How well do first-principles methods describe RbPb(CO3)F (P-6m2)?

Band gap. In the lab it is 4.1 eV (powder, 295 K, diffuse reflectance absorption edge). Calculations give 3.74 eV with DFT-r2SCAN, 5.49 eV with DD-r2SCANH with spin-orbit coupling, 5.49 eV with r2SCAN0 and 4.45 eV with DFT-HSE06.